Calculations on In4Sb2Se9 in Cm with r2SCAN+D3(BJ) (remark: doubtful: the gap is so narrow that the bands may be inverted) yield a mean electron mass of 0.18 electron masses.
Calculations on TiPdAu6 in C2/m, No. 12 (ε_[100] = -1%, uniaxial) with EAM (force field) yield a volume of 16.9 Å³ per atom.
Calculations on TaTi4S6Se4 in P3m1, No. 156 (at the lattice parameters of TaSn4S6Se4) with LAK yield a calculated band gap of 0.00 eV.
With PET-OMat-S (machine-learned potential), we obtain for TaWIrCo5 in Amm2, No. 38 an energy of formation of -0.23 eV per atom.
With DFT-r2SCAN, we obtain for SrScAgTe3 in C2/m, No. 12 a longitudinal speed of sound in a polycrystal of 3.585 km/s, a transverse speed of sound in a polycrystal of 1.949 km/s and an elastic Debye temperature of 207.7 K.
With DFT-r2SCAN, we obtain for Al2Ga3N3As2 in C2, No. 5 (ε_biax = -3% in the (001) plane) a volume of 14.2 Å³ per atom.
Calculations on Fe2Sn in P-3m1, No. 164 (antiferromagnetic order between adjacent (11-20) planes) with DFT-r2SCAN yield a net moment of 0.00 μB per atom.
With r2SCAN+D3(BJ), we obtain for Ti3S5Te in P31m (on the lattice of Hf3S5Te) a bulk modulus of 14 GPa.
Calculations on MnPd5 in Cmmm, No. 65 with DFT-r2SCAN (remark: doubtful: it includes the strain energy of another functional's geometry) yield an energy of formation of -0.25 eV per atom.
With DFT-PBEsol, we obtain for NbWB2 in P1 (P1 order with 55% unlike pairs) (remark: doubtful: it relaxed to a cell whose proportions differ from the given one's by over 8%) a volume of 10.7 Å³ per atom.
With BLYP, we obtain for Ti2Ta2AgCu5 in P4mm, No. 99 a calculated band gap of 0.00 eV.
Calculations on Mg4FeSTe4 in I-4 with DFT-r2SCAN yield an energy of formation of -0.91 eV per atom.
Calculations on CdTiGa2 in P4/mmm, No. 123 with PBEsol+DMFT yield a largest lasting moment of a d shell in the paramagnet of 0.137 μB, a largest instantaneous moment of a d shell of 1.680 μB and a mass enhancement of the quasiparticles of 1.149.
Calculations on RbNaMnH6 in F-43m, No. 216 with DFT-PBEsol yield a density of 2.231 g/cm³, a mean distance to the nearest neighbour of 1.907 Å, a lattice constant a of 7.961 Å and a mean distance from the Rb site to its 12 nearest neighbours of 2.836 Å.
Calculations on NiAs-type MgTe with DFT-HSE06 yield a mean electron mass of 0.27 electron masses.
With CHGNet 0.3.0 (machine-learned potential), we obtain for CuCr2IO6 in R3, No. 146 a lowest optical phonon at the zone centre (negative if imaginary) of -98.75 cm⁻¹.
Calculations on Na2MgSnS4 in I-42m, No. 121 with DFT (LDA) (remark: doubtful) yield a hole mass (harmonic mean over directions) of 0.729 m_e.
Calculations on Ni4V2Ge5 in Ibam (-1% uniaxial strain along [100]) with PET-MAD-S 1.6 (machine-learned potential) yield an energy relative to the unstrained cell of 0.816 meV/atom and a uniaxial stress, positive in tension of -1.851 GPa.
With DFT-HSE06, we obtain for Hf4C3S in Cmmm, No. 65 a calculated band gap of 0.00 eV.
With DFT-r2SCAN, we obtain for Pd2Ni in Pnma, No. 62 (spin-paired calculation) a volume of 13.6 Å³ per atom.
Calculations on La4Ru4AlGa in C2, No. 5 (ε_biax = -1.2% in the (100) plane) with DFT-PBEsol yield a volume of 21.0 Å³ per atom.
With DFT-PBEsol, we obtain for Hf4RhCu in Cmmm, No. 65 an energy of formation of -0.39 eV per atom.
As measured, C6H4S4 (P21/c) has a volume of 14.38 Å³/atom (290 K, diffraction). With r2SCAN+D3(BJ), we obtain for monoclinic tetrathiafulvalene (C6H4S4) a volume of 13.5 Å³ per atom.
Calculations on BaPbZn2O2S2 in P3m1 with LDA+U yield a volume of 19.3 Å³ per atom.
With r2SCAN+rVV10, we obtain for HgI in I4/mmm, No. 139 a hole mass (harmonic mean over directions) of 0.549 m_e.
Calculations on CTe2 in R-3c, No. 167 with HSE06+D3(BJ) yield a calculated band gap of 1.51 eV.
With GLLB-SC, we obtain for spinel CdIn2O4 in Fd-3m, No. 227 (P = 12 GPa) a calculated smallest direct gap of 3.158 eV.
Calculations on Co2Ni3Pd3 in P2/m, No. 10 with DFT-PBEsol yield a lattice constant a of 4.399 Å, a lattice constant b of 2.613 Å, a lattice constant c of 8.608 Å, a density of 10.53 g/cm³, a mean distance to the nearest neighbour of 2.514 Å and a β of the conventional cell of 102.1 °.
Calculations on Ti2CrAg in P4/mmm, No. 123 with DFT-PBEsol yield a calculated band gap of 0.00 eV.
With GFN1-xTB (tight binding), we obtain for Ti6O in P-31c, No. 163 (ε_biax = +2.4% in the (10-10) plane) an energy relative to the unstrained cell of 14.75 meV/atom and a mean in-plane stress, positive in tension of 5.665 GPa.
With DFT-PBEsol, we obtain for LaRu2GeSi in I4mm, No. 107 a density of states within about 0.2 eV of the Fermi level of 0.459 states/eV per atom.
Calculations on Ag3TlGa2Se6 in C2/m with DFT-r2SCAN yield a mean distance from the Tl site to its 6 nearest neighbours of 2.925 Å.